First-principles data

Q: What does PBEsol give for Ca₃GeSe₄ [Pmmm]?
A: The bulk modulus B0 is 54 GPa.

Q: What does PBEsol+U give for SrPbTi₂O₆ [Pmm2] (at the lattice parameters of SrPbZr₂O₆)?
A: The calculated energy gap is 2.29 eV.
Experimentally, Pb0.5Sr0.5TiO3 (alloy) has an optical gap of 3.55 eV (film).

Task: estimate the AM05 result for FeSi-type ruthenium monosilicide [P2₁3].
Answer: frequency of the lowest Γ-point optical mode (negative values denote imaginary frequencies) 166.8 cm^-1

Task: estimate the PBE+U result for LiSrVO₄ (lithium strontium vanadate) [Cmcm].
Answer: formation energy per atom -2.78 eV atom⁻¹

Task: estimate the r2SCAN result for Sc2O3 [R-3c] (-1% uniaxial strain along [1-100]) (remark: without LO-TO splitting).
Answer: highest-frequency Γ mode without LO–TO splitting 653 cm^-1
Experiment gives unstrained Sc2O3 (Ia-3) a highest zone-centre phonon of 669 cm⁻¹ (powder, Raman).

Task: estimate the PBEsol result for HTiS₂ [Cmcm].
Answer: average volume per atom 14.7 Å³/atom

Task: estimate the PBEsol result for Pt8Ge3Si5 [Cm].
Answer: calculated energy gap 0.00 eV

Task: estimate the PBE result for Tl2PbSnI6 [P4/mmm].
Answer: formation energy per atom -0.61 eV atom⁻¹

Task: estimate the vdW-DF-cx result for Cu₆PtNi [P4/mmm].
Answer: D(E) averaged from about 0.2 eV below to about 0.2 eV above EF 0.474 states/eV per atom

Q: What does SevenNet-0+D3(BJ) (machine-learned potential) give for RbCuO [I4/mmm]?
A: The formation energy per atom is -0.96 eV atom⁻¹.

Task: estimate the PBEsol result for MnB₂ (manganese diboride) [P6/mmm] (external pressure of 15 GPa).
Answer: average volume per atom 7.0 Å³/atom
Measurements on MnB2 (P6/mmm) at ambient pressure find a volume of 7.92 Å³/atom (diffraction).

Task: estimate the HSE06 result for a sheet of MoS2 (-0.8% biaxial strain in its plane).
Answer: calculated energy gap 2.43 eV

Task: estimate the PET-OMat-S (machine-learned potential) result for MnS (manganese sulfide) [Fm-3m] (remark: not the ground state).
Answer: average volume per atom 15.4 Å³/atom
In experiments on it, the volume is 17.82 Å³/atom (diffraction).

Task: estimate the r2SCAN result for L10 NiFe [P4/mmm].
Answer: total magnetic moment per atom 1.74 μB per atom
In experiments on Fe0.5Ni0.5 (alloy, Fm-3m), the saturation moment per atom is 1.69 μB (experimental value quoted from Swartzendruber et al.).

Q: What does PBEsol give for Sr₂Cl₂BrI [R3m] (biaxial ε∥ = +2.4%, (0001) plane)?
A: The average electron effective mass is 0.34 m_0.

Task: estimate the PBEsol result for Zr₃NbC₄ [R-3m] (ε_biax = +2% in the (0001) plane, all other strains zero).
Answer: average nearest-neighbor distance 2.325 Å, smallest first-neighbour distance of niobium 2.287 Å and d_max from Nb to its first coordination shell 2.287 Å